HSE06@PBE run on SnAl₂MgO₆ [#155] finished: calculated bandgap = 3.05 eV
DFT-PBE run on NbN [#109], -1.5% biaxial strain in the (001) plane (remark: doubtful: the gap is so narrow that the bands may be crossed or inverted) finished: calculated bandgap = 0.14 eV; vs lab value: unstrained NbN (Fm-3m): band gap 0 eV (a metal, no gap)
optB86b-vdW run on ScKCs₂I₆ [#225] finished: calculated bandgap = 2.33 eV
hybrid DFT (HSE06) run on CdS [#186], on the lattice of HgS finished: calculated bandgap = 2.04 eV; vs lab value: unstrained CdS (hexagonal, P63mc): band gap 2.42 eV
hybrid DFT (HSE06) run on Rb₂Te [#194], at 1.5 GPa finished: calculated bandgap = 2.75 eV; vs lab value: Rb2Te (phase not stated) at ambient pressure: band gap 3.3 eV
DFT-PBEsol run on SnMg₂GeO₆ [#146] finished: calculated bandgap = 3.17 eV
hybrid DFT (HSE06) run on monoclinic Y2O3 [C2/m] finished: calculated bandgap = 5.65 eV; vs lab value: Y2O3 (cubic, Ia-3): band gap 5.6 eV
HSE06@PBE run on W3MoS2Se6 [Pm] finished: calculated bandgap = 1.27 eV
DFT (r2SCAN) run on AlAu₂ [#194] finished: calculated bandgap = 0.00 eV; vs lab value: AlAu2 (phase not stated): band gap 0 eV (metallic, no gap)
DFT-PBE run on NiPdGeSi [Pm], +2% biaxial strain in the (100) plane, other dimensions held finished: calculated bandgap = 0.00 eV
DFT-PBE run on SnCSi6 [P-42m], +2.25% uniaxial strain along [001] finished: calculated bandgap = 0.00 eV
PBE+D3(BJ) run on In₂TeSe [#160], -1.5% biaxial strain in the (0001) plane finished: calculated bandgap = 0.27 eV
HSE06@PBE run on AgLaTa2O7 [P4/mmm] finished: calculated bandgap = 3.33 eV
r²SCAN+rVV10 run on SnGaMo₃Zr₃ [#146] finished: calculated bandgap = 0.00 eV
PBE0@PBE run on GaSBr, 2D form, -0.5% biaxial strain in its plane finished: calculated bandgap = 3.00 eV
LAK run on Sc₄YN₅ [#71] finished: calculated bandgap = 0.62 eV
PBE0@PBE run on antifluorite K₂S finished: calculated bandgap = 4.26 eV
LAK run on AlB6N4Sb3 [Cm] finished: calculated bandgap = 0.00 eV
hybrid DFT (HSE06) run on Ba2SrPbO [P4/mmm], +1.2% biaxial strain in the (001) plane finished: calculated bandgap = 0.18 eV
optB88-vdW run on HfTi4Se10 [P-3m1], +0.75% uniaxial strain along [1-100] finished: calculated bandgap = 0.00 eV
HSE06@PBE run on TaZrCaKO₆ [#216], at 8 GPa finished: calculated bandgap = 4.69 eV
B3LYP run on ZrSiO4 [Cmmm] finished: calculated bandgap = 3.47 eV; vs lab value: ZrSiO4 (amorphous): band gap 6.0 eV
DFT-PBE run on VTiGeSi₃ [#5], +1.6% uniaxial strain along [001] finished: calculated bandgap = 0.00 eV
HSE06@PBE run on BiSeBr [Pnma] (remark: doubtful: the k-points may have missed a band edge, or a crossing of bands) finished: calculated bandgap = 2.05 eV; vs lab value: optical gap 1.54 eV (light polarised E perpendicular to c)
HSE06@PBE run on wurtzite GeC [P63mc], at 1.5 GPa finished: calculated bandgap = 3.25 eV
TPSS run on AlLaGe [#109] finished: calculated bandgap = 0.00 eV; vs lab value: band gap 0 eV (a metal, no gap)
hybrid DFT (HSE06) run on Ta₂Mn₂O₇ [#227], no spin finished: calculated bandgap = 0.15 eV
DFT-PBE run on TiSiN2O [Cm] finished: calculated bandgap = 2.07 eV
PBE+D3(BJ) run on AlPS₄ [#112] finished: calculated bandgap = 2.38 eV
DFT-PBE run on Al₂GaAs₃ [#164] finished: calculated bandgap = 0.00 eV
DFT-PBEsol run on NbTa₅N₆ [#8], -3% uniaxial strain along [010] finished: calculated bandgap = 0.00 eV
hybrid DFT (HSE06) run on ScNaSe₂O₆ [#62], +4.5% shear strain between [010] and [100] finished: calculated bandgap = 5.33 eV; vs lab value: unstrained ScNaSe2O6 (Pnma): optical gap 5.5 eV (298 K, UV-vis diffuse reflectance)